Computed values

compound & symmetry & measured & theory & average volume per atom [Å³ per atom] \\
\hline
potassium aluminum hydride & I4$_1$/amd, no. 141 & KAlH4 (I41/a): volume 15.62 Å³/atom (diffraction) & r2SCAN & 17.1 \\